DFT-HSE06 gives rhombohedral hafnium platinum sulfide HfPtS2 [R-3m] a theoretical electronic band gap of 0.00 eV.
DFT-r2SCAN predicts that tetragonal Rh-Al-Cu compound RhAlCu6 [P4/mmm] has a theoretical electronic band gap of 0.00 eV.
DFT-r2SCAN predicts that CaC2-III has a theoretical electronic band gap of 2.61 eV.
BEEF-vdW predicts that orthorhombic zirconium selenide ZrSe2 [Pbca] has a theoretical electronic band gap of 0.74 eV. In experiments on ZrSe2 (P-3m1), the band gap is 1.12 eV (single crystal, optical absorption).
DD-RSH-CAM predicts that CsPbCl3 [R-3c] has a theoretical electronic band gap of 3.95 eV.
DFT-PBEsol gives monoclinic Ag2HgSiSeTe3 [Cm] (remark: doubtful: the gap is so narrow that the bands may be crossed or inverted) a theoretical electronic band gap of 0.11 eV.
DFT-PBEsol predicts that tetragonal Mg2PbSiBi4 [I-4] has a theoretical electronic band gap of 0.00 eV.
DFT-HSE06 gives monoclinic Cd6SeSTe4 [C2] a theoretical electronic band gap of 0.70 eV.
DFT-HSE06 predicts that cubic CaHe2HfF6 [Fm-3m] has a theoretical electronic band gap of 10.12 eV.
DFT-HSE06 gives orthorhombic molybdenum phosphide MoP2 [Cmc21] (uniaxial [100] strain of -0.5%) a theoretical electronic band gap of 0.00 eV. In experiments on unstrained MoP2 (orthorhombic Cmc21), the band gap is 0 eV (metallic, no gap).
DFT-HSE06 gives orthorhombic calcium oxide CaO2 [Immm] (biaxial ε∥ = -2.25%, (100) plane) a theoretical electronic band gap of 4.12 eV.
evGW@r2SCAN gives TlInSeCl6 [I-4] (-0.8% uniaxial strain along [001]) a theoretical electronic band gap of 4.14 eV.
DFT (LDA) predicts that orthorhombic W-Cu compound W2Cu [Fmmm] (at the lattice parameters of W2Ag) has a theoretical electronic band gap of 0.00 eV.
DFT-HSE06 predicts that hexagonal iron lead germanide Fe3PbGe2 [P-6m2] (at the lattice parameters of Fe3Sn2Pb) has a theoretical electronic band gap of 0.00 eV.
rVV10 gives LiScNiSi [F-43m] a theoretical electronic band gap of 0.67 eV.
DFT-r2SCAN gives monoclinic GeSn2Se6 [C2/m] a theoretical electronic band gap of 0.54 eV.